Computed values

LiNbNi2As2 (R3m) by r²SCAN => calculated least direct gap 0.77 eV
demicheleite-(Br) (bismuth thiobromide) (Pnma) by HSE => calculated least direct gap 2.82 eV [expt.: BiSBr (Pnma): smallest direct gap = 2.03 eV (film, photothermal deflection spectroscopy)]
Li2CO3 (dilithium carbonate) (Cc) by HSE => calculated least direct gap 7.06 eV [expt.: Li2CO3 (C2/c): optical gap = 7.5 eV (roughly, between 7.1 and 7.6 eV by the onset's assumed shape, at 295 K, by reflection electron energy loss spectroscopy)]
OsTeS (P213) by GGA-PBE => calculated least direct gap 0.49 eV
double perovskite barium zinc tungstate by HSE => calculated least direct gap 4.56 eV
Cs2LiAlSb2 (Ibam) by HSE => calculated least direct gap 1.68 eV
CuZnSiB3S8 (P-4) by HSE => calculated least direct gap 3.54 eV
Li5NS (P-6m2) by HSE => calculated least direct gap 2.83 eV